Crystal & Symmetry & System & Functional & Remark & Calculated electronic band gap [eV] & expt. \\
\hline
diaspore (aluminium oxyhydroxide) & - & - & r2SCANh & - & 7.56 & - \\
antimony selenoiodide & Pnma & - & HSEsol & - & 1.96 & band gap 1.66 eV \\
foordite (tin niobate) & - & based on the r2SCAN crystal structure & PBEsol with its own U and V & - & 2.52 & optical gap 2.3 eV (powder, diffuse reflectance) \\
NdB6 & Pm-3m & - & vdW-DF3-opt2 & 4f levels left out & 0.00 & - \\
Zn$_2$Mo$_3$O$_8$ & P6$_3$mc & - & BEEF-vdW & - & 1.70 & band gap 1.75 eV (polar hexagonal A2Mo3O8 (kamiokite type), single crystal, optical transmittance) \\
hexagonal perovskite Ba$_5$Nb$_4$O$_{15}$ & - & - & PBE0 & - & 5.01 & band gap 3.8 eV \\
thortveitite-type manganese(II) pyrophosphate & C2/m & - & B3LYP & - & 5.49 & - \\
aluminum antimonide & - & cell and ions relaxed in r2SCAN+rVV10 & QSGW with the vertex & - & 2.02 & band gap 1.62 eV (cubic, 298 K) \\
Sr2(VO)3(SeO3)5 & Pnma & on the r2SCAN+U structure & HISS & - & 5.22 & - \\
chalcopyrite copper gallium selenide & - & - & HSE06+D3 & - & 1.55 & band gap 1.66 eV (chalcopyrite) \\
holmium mononitride & Fm$\bar{3}$m & - & rev-vdW-DF2 & 4f levels left out & 0.00 & HoN (Fm-3m): smallest direct gap 1.48 eV (film, optical spectroscopy) \\
cesium silver bismuth chloride double perovskite & Fm$\bar{3}$m & - & r2SCAN+rVV10, corrected for spin-orbit coupling & - & 1.70 & band gap 2.8 eV (indirect) \\